DFT results

We ran PET-MAD-S 1.6 (machine-learned potential) on PbGeSi4N8 (Pm, No. 6) and found that its volume is 11.8 Å³/atom. When GaB3P4 (P-43m, No. 215) is calculated with DFT-PBE, the mean electron mass is 0.25 m_e. We ran MACE-MPA-0 (machine-learned potential) on Ag2GaAlO4 (P-3m1, No. 164) and found that its energy of formation is -1.73 eV/atom. When MgGeSe2 (P4mm) is calculated with rVV10, the energy of formation is -0.43 eV/atom. When ordered Ga0.5Al0.5 (Aem2, No. 39) is calculated with DFT-PBE, the lattice constant a is 4.570 Å, the lattice constant b is 4.483 Å, the lattice constant c is 7.826 Å, the density is 4.006 g/cm³, the mean distance to the nearest neighbour is 2.533 Å and the shortest distance from Ga to another atom is 2.533 Å. When AlW3 (P2/m, No. 10) is calculated with r2SCAN+rVV10, the calculated band gap is 0.00 eV. When AgCu11Al4 (P-4m2) (+1% biaxial strain in the (001) plane) is calculated with EAM (force field) (remark: doubtful: it relaxed to a cell whose proportions differ from the given one's by over 8%), the energy relative to the unstrained cell is 0.323 meV/atom and the mean in-plane stress, positive in tension is 0.384 GPa. When Ca4Bi2PN (Amm2, No. 38) is calculated with r2SCAN+SOC (remark: doubtful: it includes the strain energy of another functional's geometry), the energy of formation is -0.89 eV/atom. We ran PBE+D3(BJ) on CdHgCl2Br2 (P21/m, No. 11) (+0.8% uniaxial strain along [010]) and found that its longest distance from Cd to its first shell of neighbours is 2.800 Å and its mean transverse strain is -0.276 %. When ZrGeN2 (P4/mmm, No. 123) is calculated with DFT-PBEsol, the bulk modulus is 195 GPa. When GaAlS3 (Cm, No. 8) (on the lattice of GaAlSe3) is calculated with HSE06@PBE, the calculated band gap is 1.24 eV. When Au2AsPO8 (C2, No. 5) (+1.5% biaxial strain in the (001) plane) is calculated with DFT-PBE, the energy relative to the unstrained cell is 0.813 meV/atom and the mean in-plane stress, positive in tension is 0.758 GPa. When PdCuAuSn (Pmm2, No. 25) is calculated with RPBE, the density of states within about 0.2 eV of the Fermi level is 0.370 states/eV per atom. When CdS (cadmium(II) sulfide) (P-6m2, No. 187) is calculated with DFT-PBEsol (remark: doubtful: it includes the strain energy of another functional's geometry), the energy relative to the wurtzite structure is 292.8 meV/atom. When Mg3Zn4S3Se4 (Imm2, No. 44) (-4.5% biaxial strain in the (001) plane) is calculated with vdW-DF-cx, the mean electron mass is 0.16 m_e. When PtGe3S2Se2 (Imm2, No. 44) is calculated with MACE-MPA-0 (machine-learned potential), the volume is 20.5 Å³/atom. When cadmium dolomite (MgCdC2O6) is calculated with DFT-PBE, the calculated band gap is 3.51 eV. We ran SCAN on AgAu2N (P4/mmm) and found that its volume is 19.3 Å³/atom. In experiments on Hf (P63/mmc) at ambient pressure, the volume is 22.38 Å³/atom (diffraction). We ran DFT-r2SCAN on hcp hafnium metal (P63/mmc, No. 194) (at 3 GPa) and found that its volume is 21.9 Å³/atom. When Fe2CoPd (Pmmm) is calculated with SevenNet-0 (machine-learned potential) (remark: doubtful: it relaxed to a cell whose proportions differ from the given one's by over 8%), the volume is 12.5 Å³/atom. When ordered Hg0.5Zn0.5Te (P3m1, No. 156) is calculated with DFT-PBE, the energy of formation is -0.31 eV/atom. We ran PBE0@PBE on TaNbO5 (P2/m, No. 10) and found that its calculated band gap is 4.46 eV. When a 2D sheet of ordered ZrSe1.5S0.5 is calculated with DFT-PBE, the mean electron mass is 0.36 m_e. Experiment gives NaBr (Fm-3m) a band gap of 7.5 eV (rock-salt, approximate). When rock salt sodium bromide (Fm-3m, No. 225) is calculated with GW (G₀W₀@LDA), the calculated smallest direct gap is 6.654 eV. When Ge2Bi2Se5 (P-3m1, No. 164) is calculated with DFT (LDA), the volume is 24.3 Å³/atom. We ran MACE-MPA-0 (machine-learned potential) on KBiHf2O6 (C2/m, No. 12) and found that its bulk modulus is 96 GPa. When CoNi3Si8 (Cmmm) is calculated with DFT-PBE, the volume is 13.2 Å³/atom. When Ag3Sb (Pmm2, No. 25) (+1.5% biaxial strain in the (001) plane, other dimensions held) is calculated with DFT-PBE, the density of states within about 0.2 eV of the Fermi level is 0.310 states/eV per atom and the mean Fermi velocity is 9.078 10⁵ m/s. When Al4P3As (Amm2) is calculated with DFT-PBE, the lowest optical phonon at the zone centre (negative if imaginary) is 86.89 cm⁻¹, the mean electronic relative permittivity is 8.460 and the long-wavelength refractive index (mean over directions) is 2.909. We ran TPSS on Sr2HfMnO6 (P4/mmm, No. 123) (-3% uniaxial strain along [001]) (remark: not the ground state; doubtful) and found that its density of states within about 0.2 eV of the Fermi level is 0.145 states/eV per atom and its spin polarisation near the Fermi level is 70.33 %. We ran DFT-PBE on NaPdNi2Sb2 (Cmmm) and found that its net moment is 0.00 μB/atom. When CaZn3O4 (Pmm2, No. 25) is calculated with DFT-r2SCAN, the volume is 13.0 Å³/atom.